First-principles data

## RuFeK2O6 (Fm-3m), superlattice with a 1 + 1 repeat
DFT (r2SCAN) results
remark: doubtful
density: 4.637 g/cm³
mean distance to the nearest neighbour: 2.073 Å
lattice constant a: 7.799 Å
mean distance from Ru to its 6 nearest neighbours: 1.886 Å
mean distance from Fe to its 6 nearest neighbours: 2.013 Å

## AlTiB4 (P6/mmm), superlattice with a 1 + 1 repeat
DFT-PBEsol results
volume: 8.5 Å³/atom

## Y4PdAuPb2 (Pm), 1 + 1 superlattice
SCAN results
remark: doubtful: it includes the strain energy of another functional's geometry
formation energy: -0.97 eV/atom

## B2 Mo0.5W0.5, superlattice with a 1 + 1 repeat
DFT (r2SCAN) results
bulk modulus: 297 GPa

## ZnPd2Zr (P63/mmc)
SCAN results
density of states within about 0.4 eV of the Fermi level: 0.515 states/eV per atom

## Al3Rh2Mo (P4/mmm)
DFT (r2SCAN) results
magnetic moment: 0.10 μB/atom

## SnTi3 (Cmcm)
PET-MAD-S 1.6 (machine-learned potential) results
formation energy: -0.33 eV/atom

## VFePt2 (P4/mmm)
DFT-PBEsol results
remark: doubtful
volume: 13.5 Å³/atom

## MgCdTe2 (C2/m)
DFT-PBEsol results
calculated band gap: 0.00 eV

## Mo3Cr3Si2 (R-3), superlattice with a 2 + 2 repeat
DFT (r2SCAN) results
volume: 13.0 Å³/atom

## Ce3CaSe4 (Cmmm)
DFT (r2SCAN) results
largest spin moment on one atom: 0.912 μB

## Ti3Ge (Pm-3n)
rSCAN results
density of states within about 0.4 eV of the Fermi level: 1.349 states/eV per atom

## GaAlFe2Cr4 (Pmmm), superlattice with a 1 + 1 repeat
SevenNet-0 (machine-learned potential) results
formation energy: -0.15 eV/atom

## TbYCuInC (Pmm2), 2 + 2 superlattice
hybrid DFT (HSE06) results
density of states within about 0.4 eV of the Fermi level: 0.509 states/eV per atom
spin polarisation near the Fermi level: 3.13 %
largest spin moment on one atom: 6.031 μB

## HfTiGe (P4/nmm)
LDA (VWN) results
density of states within about 0.4 eV of the Fermi level: 0.787 states/eV per atom

## Bi2HgAgSr2 (P3m1), superlattice with a 1 + 1 repeat
hybrid DFT (HSE06) results
density of states within about 0.4 eV of the Fermi level: 0.331 states/eV per atom
highest zone-centre vibration of the computed cell: 123.6 cm⁻¹

## Au2MnRhS4 (P2), 1 + 1 superlattice
MACE-MPA-0 (machine-learned potential) results
shear modulus (Hill average): 24.67 GPa
Young's modulus (Hill average): 65.42 GPa
highest zone-centre vibration of the computed cell: 345.4 cm⁻¹
Poisson's ratio (Hill average): 0.326
longitudinal speed of sound in a polycrystal: 3.565 km/s
transverse speed of sound in a polycrystal: 1.812 km/s

## CdMgGe2P4 (R3m), superlattice with a 1 + 1 repeat
AM05 results
remark: doubtful: it includes the strain energy of another functional's geometry
formation energy: -0.02 eV/atom

## CdTi2 (I4/mmm)
DFT (r2SCAN) results
volume: 18.2 Å³/atom
expt.: volume = 18.36 Å³/atom (diffraction)

## KTiO3 (C2/m)
DFT (r2SCAN) results
formation energy: -2.51 eV/atom

## Ni2ZrTi (C2/m), 2 + 2 superlattice
optB88-vdW results
remark: doubtful: it includes the strain energy of another functional's geometry
formation energy: -0.44 eV/atom

## CVMo (P3m1), 3 + 3 superlattice
AM05 results
volume: 11.5 Å³/atom

## magnesium gallium selenide (MgGa2Se4) (P-42m)
DFT-PBEsol results
electron effective mass: 0.15 m_e

## SiSSe (C2/m)
DFT (LDA) results
remark: doubtful: it includes the strain energy of another functional's geometry
formation energy: -0.54 eV/atom

## SnAlTi6 (P-6m2), superlattice with a 1 + 1 repeat
DFT (r2SCAN) results
density: 5.210 g/cm³
mean distance to the nearest neighbour: 2.880 Å
lattice constant a: 5.824 Å
lattice constant c: 4.697 Å
mean distance from Sn to its 12 nearest neighbours: 2.901 Å
mean distance from Al to its 12 nearest neighbours: 2.893 Å

## Lu2SrH8 (P4/mmm)
DFT (r2SCAN) results
density: 4.922 g/cm³
mean distance to the nearest neighbour: 2.188 Å
lattice constant a: 5.088 Å
lattice constant c: 5.807 Å
mean distance from Lu to its 8 nearest neighbours: 2.160 Å

## In3Ir2 (P-3m1)
DFT (r2SCAN) results
calculated band gap: 0.00 eV

## Cu2HgSbSe2S2 (Fmm2), superlattice with a 1 + 1 repeat
hybrid DFT (HSE06) results
remark: doubtful: it includes the strain energy of another functional's geometry
formation energy: -0.20 eV/atom

## ZrScN2 (P4/mmm)
PET-OMAD-S (machine-learned potential) results
volume: 11.4 Å³/atom

## scandium antimonide (ScSb) (P63/mmc)
hybrid DFT (HSE06) results
density of states within about 0.4 eV of the Fermi level: 0.139 states/eV per atom

## HfZrTi2Ge8 (Pmm2), 1 + 1 superlattice
DFT (LDA) results
density of states within about 0.4 eV of the Fermi level: 0.362 states/eV per atom

## GaHg3Sr4 (Pmm2)
DFT-PBEsol results
volume: 31.5 Å³/atom